{"formula": "Cu2GaBSe4", "sg": "I-4", "case": "(100) surface, 5.3 Å film", "xc": "DFT-LDA", "IP [eV]": 5.57}
{"formula": "rhombohedral Pb5S3Se2(11-20) surface", "sg": "R-3m, No. 166", "case": "4.2 Å slab", "xc": "GGA-PBEsol", "surface energy γ [J/m^2]": 0.27}
{"formula": "Al4GeO8", "sg": "C2/m", "case": "(001) surface, 22.9 Å film", "xc": "rigid-ion Morse (force field)", "surface energy γ [J/m^2]": 2.42}
{"formula": "monoclinic W2Cr5(110) surface", "sg": "C2/m, No. 12", "case": "12.0 Å slab", "xc": "GGA-PBE", "remark": "doubtful", "electronic DOS in a window of about ±0.2 eV centered on the Fermi energy [states/eV per atom]": 0.909}
{"formula": "tetragonal InGaSe2", "sg": "P4/mmm, No. 123", "case": "Sb_Se (next to 2 Ga and 4 In), 1/16 substitution", "xc": "r²SCAN", "unit-cell edge length a [Å]": 4.056, "unit-cell parameter c [Å]": 5.649, "mean dopant-site bond length (CN = 6) [Å]": 2.885, "ΔV/V (per-atom volumes) [%]": 0.834}
{"formula": "AlCu", "case": "(110)-oriented slab, ~8 Å thick", "xc": "GGA-PBEsol", "remark": "doubtful", "electronic DOS in a window of about ±0.2 eV centered on the Fermi energy [states/eV per atom]": 0.413}
{"formula": "zinc-blende CdTe", "sg": "F-43m", "case": "(110) surface, 7.0 Å film", "xc": "LAK", "electron affinity [eV]": 3.66, "experimental value": "CdTe (cubic, F-43m): electron affinity = 4.4 eV"}
{"formula": "triclinic ZrTiSi2O8", "sg": "P1, No. 1", "xc": "PET-OMat-S (machine-learned potential)", "mean atomic volume [Å^3/atom]": 19.3}
{"formula": "tetragonal TiNiSi(001) surface", "sg": "P4/nmm, No. 129", "case": "18.6 Å slab", "xc": "GGA-PBEsol", "work function φ [eV]": 3.26}
{"formula": "rhombohedral Ge3Si(11-20) surface", "sg": "R3m, No. 160", "case": "6.0 Å thick hydrogen-passivated film", "xc": "HSE06@PBE", "theoretical minimum direct energy gap [eV]": 2.111}
{"formula": "hafnium disilicide", "case": "(001)-oriented slab, thickness ≈ 9 Å, Ta substituted for the outermost Hf", "xc": "GGA-PBEsol", "work function φ [eV]": 4.49}
{"formula": "rock-salt lead monoselenide", "case": "neutral Va_Se, 32-atom supercell", "xc": "GGA-PBE", "remark": "doubtful: the moment doesn't fit the electron count, so bands are partly filled on this k-mesh", "total spin moment per cell [Bohr magnetons]": 0.747, "maximum site-projected spin moment [Bohr magnetons]": 0.031}
{"formula": "HfTiSi4", "sg": "Amm2", "case": "Ga substituting for Si (site 3 of 4), 5% Ga", "xc": "optB88-vdW", "electronic DOS in a window of about ±0.4 eV centered on the Fermi energy [states/eV per atom]": 0.255}
{"formula": "triclinic Zr3Se2S4", "sg": "P-1, No. 2", "case": "2D form, thickness of 2 layers", "xc": "HSE06@PBE", "electron affinity [eV]": 4.79}
{"formula": "monoclinic ScAl5N6(010) surface", "sg": "C2/m, No. 12", "case": "13.2 Å slab", "xc": "HSE", "IP [eV]": 5.47}
{"formula": "tetragonal SnGeO2", "sg": "P4/nmm, No. 129", "case": "neutral Va_O (next to 4 Ge), 32-atom supercell, referenced to the pure elements", "xc": "rev-vdW-DF2", "E_f [eV]": 4.19}
{"formula": "CaAgNiP2", "sg": "I-4m2", "case": "(100) surface, 4.0 Å film", "xc": "GGA-PBE", "remark": "doubtful: it includes the strain energy of another functional's geometry", "surface energy γ [J/m^2]": 0.81}
{"formula": "orthorhombic germanium(II) selenide", "case": "2D form, thickness of 2 layers", "xc": "DFT-LDA", "cleavage energy E_cl [J/m^2]": 0.46}
{"formula": "trigonal Zn2SeTe", "sg": "P3m1, No. 156", "case": "I_Te, 1/9 substitution", "xc": "GGA-PBE", "remark": "doubtful: it includes the strain energy of another functional's geometry", "substitutional energy [eV]": 0.84}
{"formula": "HfTiO4", "sg": "P-421m", "case": "(100) surface, 9.4 Å film", "xc": "DFT-LDA", "remark": "doubtful: it includes the strain energy of another functional's geometry", "surface energy γ [J/m^2]": 1.27}
{"formula": "LiZnN", "sg": "F-43m", "case": "Hg substituting for Li, 1 in 16", "xc": "GGA-PBEsol", "unit-cell edge length a [Å]": 4.926, "mean dopant-site bond length (CN = 4) [Å]": 2.372, "ΔV/V (per-atom volumes) [%]": 4.702}
{"formula": "Au2AgSn", "sg": "Cmcm", "case": "(001) surface, 7.4 Å film", "xc": "DFT-LDA", "remark": "doubtful: it includes the strain energy of another functional's geometry", "surface energy γ [J/m^2]": 0.95}
{"formula": "monoclinic Cs2MnTe2", "sg": "C2/c, No. 15", "case": "Fe_Mn, 1/6 substitution", "xc": "GGA-PBE", "total spin moment per cell [Bohr magnetons]": 1, "maximum site-projected spin moment [Bohr magnetons]": 4.108}
{"formula": "trirutile iron(III) tellurate", "case": "neutral Va_O (site 1 of 2), 36-atom supercell", "xc": "GGA-PBE", "remark": "not the ground state", "mean radial shift ⟨Δr⟩ of the defect's first neighbours (negative if inward) [Å]": 0.081, "maximum host-atom displacement [Å]": 0.237}
{"formula": "hexagonal tantalum(III) nitride(10-10) surface", "sg": "P6_3/mmc, No. 194", "case": "10.0 Å slab", "xc": "SevenNet-0 (machine-learned potential)", "surface energy γ [J/m^2]": 1.45}
{"formula": "defect chalcopyrite ZnGa2S4", "sg": "I-4", "case": "Al substituting for Zn, 1 in 5", "xc": "r²SCAN", "unit-cell edge length a [Å]": 5.348, "unit-cell parameter c [Å]": 10.40, "mean dopant-site bond length (CN = 4) [Å]": 2.275, "ΔV/V (per-atom volumes) [%]": 1.667}
{"formula": "BP", "sg": "P63/mmc", "case": "sheet, 2 layers", "xc": "r2SCAN+rVV10", "cleavage energy E_cl [J/m^2]": 0.33}
{"formula": "monoclinic In3GaTe4", "sg": "Pm, No. 6", "xc": "HSE06@PBE", "theoretical E_g [eV]": 0.79}
{"formula": "hexagonal NaSnN(11-20) surface", "sg": "P6_3mc, No. 186", "case": "10.0 Å slab", "xc": "r²SCAN", "IP [eV]": 3.58}
{"formula": "marcasite ferrous disulfide(001) surface", "case": "5.1 Å slab", "xc": "HSE", "remark": "doubtful: the k-mesh, or the interpolation on it, may be too coarse", "theoretical E_g [eV]": 0.21}
{"formula": "AgP2BiSe6", "sg": "R-3", "case": "sheet, 2 layers", "xc": "r2SCAN+rVV10", "cleavage energy E_cl [J/m^2]": 0.28}
{"formula": "orthorhombic dilithium cuprate", "sg": "Immm, No. 71", "xc": "PBEsol+D3(BJ)", "maximum site-projected spin moment [Bohr magnetons]": 0.547, "experimental value": "ordered moment = 0.96 μB (orthorhombic Immm, for Cu, powder neutron diffraction)"}